With PBE0, we obtain for ScIn2AlN4 in Amm2 (at 12 GPa) a computed smallest direct gap of 3.369 eV.

With B1WC, we obtain for CsRbThBaS4 in P2/m a computed smallest direct gap of 3.180 eV.

Calculations on SrLaZnNbO6 in P1 (on the lattice of BaLaZnNbO6) with MGGAC yield a computed smallest direct gap of 3.921 eV.

Calculations on Zn2GeTe4 in I-42m (+0.75% uniaxial strain along [100]) with B3PW91 yield a computed smallest direct gap of 2.126 eV.

With LDA, we obtain for ZnBe4SSe4 in I-4m2 a computed smallest direct gap of 2.323 eV.

With HSE, we obtain for TiPtSi in F-43m (+1% biaxial strain in the (001) plane, other dimensions held) a computed smallest direct gap of 2.575 eV.

Calculations on Hf2P2Se in P-3m1 with TASK yield a computed smallest direct gap of 0.923 eV.

Calculations on Li2LaAlO4 in I-42m (+2.4% biaxial strain in the (110) plane) with PBE0 yield a computed smallest direct gap of 7.295 eV.

With HSE06+D3(BJ), we obtain for ZnBiI in Cmcm (on the lattice of ZnSbI) a computed smallest direct gap of 0.505 eV.

With GGA-PBEsol, we obtain for MgLaCuP2 in P3m1 a computed smallest direct gap of 1.143 eV.

With r²SCANh, we obtain for Cs4BaSr3Bi4 in I-42m (+1.6% biaxial strain in the (001) plane, other dimensions held) a computed smallest direct gap of 1.458 eV.

Calculations on chalcopyrite zinc tin nitride in I-42d (+1% biaxial strain in the (001) plane, other dimensions held) with HSE yield a computed smallest direct gap of 1.164 eV, an energy relative to the unstrained cell of 2.655 meV/atom and a mean in-plane stress, positive in tension of 3.090 GPa.

When MgNb2O6 (Pbcn) is measured, the optical gap is 4.2 eV (single crystal, 15 K, optical absorption edge). Calculations on MgNb2O6 in Pbcn with HSE yield a computed smallest direct gap of 5.201 eV.

Calculations on ordered In0.8Al0.2N in R3m (-4.5% uniaxial strain along [1-100], other dimensions held) with HSE yield a computed smallest direct gap of 0.966 eV, an energy relative to the unstrained cell of 24.21 meV/atom and a uniaxial stress, positive in tension of -12.14 GPa.

When ZnS (8H, P63mc) at ambient pressure is measured, the band gap is 3.83 eV. With DD-RSH-CAM, we obtain for 8H-ZnS in P63mc (at 3 GPa) a computed smallest direct gap of 4.275 eV.

Calculations on InScMo2O8 in P-3m1 (on the lattice of InAlMo2O8) with TM yield a computed smallest direct gap of 1.893 eV.